{"formula": "CsI₂", "sg": "C2/m", "case": "under +2.25% shear between [010] and [100]", "xc": "HSE06", "calculated bandgap [eV]": 2.62}
{"formula": "Au₂In₂SnSb", "sg": "R3m", "xc": "r2SCAN", "DOS near E_F (about ±0.2 eV) [states/eV per atom]": 0.306, "Drude plasma energy ħω_p averaged over directions [eV]": 5.740, "ab-plane unscreened plasma frequency [eV]": 5.827, "bare c-axis plasma frequency ω_p,c [eV]": 5.563, "⟨ρλ⟩ (orientational average) [10⁻¹⁶ Ω m²]": 15.47, "in-plane ρλ product [10⁻¹⁶ Ω m²]": 15.09}
{"formula": "Ti₃Nb₂Pd", "sg": "P4/mmm", "xc": "BEEF-vdW", "calculated bandgap [eV]": 0.00}
{"formula": "Be₂Hg₄TeSe₅", "sg": "Cm", "xc": "HSE06", "remark": "without LO-TO splitting", "highest optical phonon frequency at Γ [cm⁻¹]": 488}
{"formula": "Th₂N₂Se", "sg": "P3̄m1", "case": "+1% uniaxial deformation along [11̄00]", "xc": "r2SCAN", "cell volume per atom [Å³ per atom]": 20.4}
{"formula": "LaTeCl", "sg": "P4/nmm", "xc": "HSE06", "calculated bandgap [eV]": 1.19}
{"formula": "Al₄N₃P", "sg": "Pmm2", "xc": "HSEsol", "calculated bandgap [eV]": 0.00}
{"formula": "FePt2Pd", "sg": "P4/mmm", "xc": "r2SCAN+rVV10", "remark": "not the ground state", "formation energy per atom [eV atom⁻¹]": -0.26}
{"formula": "Pd2Pt2Al", "sg": "C2/m", "case": "on the lattice of Ni2Pt2Al", "xc": "PBEsol", "remark": "without LO-TO splitting", "highest optical phonon frequency at Γ [cm⁻¹]": 333}
{"formula": "HfIrAg₂", "sg": "P4/mmm", "xc": "rSCAN", "cell volume per atom [Å³ per atom]": 17.2}
{"formula": "La₆MoO₁₂", "sg": "R3̄", "xc": "BLYP", "remark": "doubtful: it includes the strain energy of another functional's geometry", "formation energy per atom [eV atom⁻¹]": -3.31}
{"formula": "Ca₄CuAu₃Ga₂", "sg": "Cm", "xc": "r2SCAN", "formation energy per atom [eV atom⁻¹]": -0.64}
{"formula": "AlBP₂", "sg": "Pmn2₁", "case": "uniaxially strained by +2.25% along [100], zero transverse strain", "xc": "HSE06", "calculated bandgap [eV]": 1.36}
{"formula": "Sr₂IrPdN₂", "sg": "Pmmm", "xc": "PBEsol", "cell volume per atom [Å³ per atom]": 18.2}
{"formula": "Ba₂LaBiO₆", "sg": "C2/m", "xc": "HSE12", "cell volume per atom [Å³ per atom]": 16.8}
{"formula": "Ti₂TaSb", "sg": "P4/mmm", "xc": "r2SCAN", "formation energy per atom [eV atom⁻¹]": -0.36}
{"formula": "Zn₄SnS₃Se₂", "sg": "Imm2", "xc": "PBEsol", "calculated bandgap [eV]": 0.00}
{"formula": "RbSnAlF6", "sg": "P1", "case": "on the lattice of CsSnAlF6", "xc": "SG4", "orientationally averaged electronic relative permittivity ε_r,∞": 2.295, "directionally averaged long-wavelength refractive index": 1.515}
{"formula": "Pb₄Sn₂SeSTe₄", "sg": "C2", "xc": "r2SCAN", "formation energy per atom [eV atom⁻¹]": -0.46}
{"formula": "Sn₂TiSe₄S₂", "sg": "C2/m", "xc": "r2SCAN+D3(BJ)", "remark": "doubtful: the gap is so narrow that the bands may be crossed or inverted", "calculated minimum vertical band gap [eV]": 0.415}
{"formula": "GeS₂", "sg": "I4₁/amd", "xc": "PBEsol", "cell volume per atom [Å³ per atom]": 20.6, "observed": "GeS2 (I-42d): volume = 22.88 Å³/atom (diffraction)"}
{"formula": "CaMg₅P₄", "sg": "P3̄m1", "case": "biaxial ε_∥ = +0.8%, (0001) plane", "xc": "SevenNet-l3i5+D3(BJ) (machine-learned potential)", "strain-induced change in total energy [meV per atom]": 1.069, "mean in-plane normal stress in the tension-positive convention [GPa]": 1.065}
{"formula": "SrAg₂Ga₂", "sg": "I4/mmm", "xc": "PET-MAD-S 1.6 (machine-learned potential)", "remark": "doubtful: it relaxed to a cell whose proportions differ from the given one's by over 8%", "VRH shear modulus G [GPa]": 24.11, "E_Hill [GPa]": 63.95, "c11 [GPa]": 97.46, "c12 [GPa]": 30.29, "c13 [GPa]": 53.50, "c33 [GPa]": 83.91}
{"formula": "Cs₂HfCl₄Br₂", "sg": "I4/mmm", "xc": "PBEsol", "static relative permittivity": 7.2}
{"formula": "K₂NaRhH₆", "sg": "P3̄m1", "xc": "MACE-MPA-0 (machine-learned potential)", "c44 [GPa]": 3.19, "ν_H": 0.267, "isotropic aggregate V_P [km s⁻¹]": 3.359, "polycrystalline transverse sound velocity [km s⁻¹]": 1.893, "Debye characteristic temperature from elastic data [K]": 246.0}
{"formula": "AgGa3As2Te2", "sg": "P-4m2", "xc": "PET-OMat-S (machine-learned potential)", "B_0 [GPa]": 48}
{"formula": "MoIr₇", "sg": "Fm3̄m", "xc": "PBEsol", "ν_H": 0.238, "isotropic aggregate V_P [km s⁻¹]": 5.739, "polycrystalline transverse sound velocity [km s⁻¹]": 3.363, "Debye characteristic temperature from elastic data [K]": 459.1}
{"formula": "Ti4VIr3", "sg": "I4/mmm", "xc": "PBEsol", "room-temperature resistivity [micro-ohm cm]": 32.7}
{"formula": "ordered Sr₀.₅Ca₀.₅F₂", "sg": "R3̄m", "xc": "PBEsol", "cell volume per atom [Å³ per atom]": 14.6}
{"formula": "AlB", "sg": "R3m", "xc": "MS-PBEl", "cell volume per atom [Å³ per atom]": 11.3}
{"formula": "RhB", "sg": "P63/mmc", "xc": "MS2", "DOS near E_F (about ±0.2 eV) [states/eV per atom]": 0.126}
{"formula": "CsClF2", "sg": "R-3m", "xc": "PET-MAD-S 1.6 (machine-learned potential)", "lowest zone-center optical phonon frequency (negative if imaginary) [cm⁻¹]": 45.00}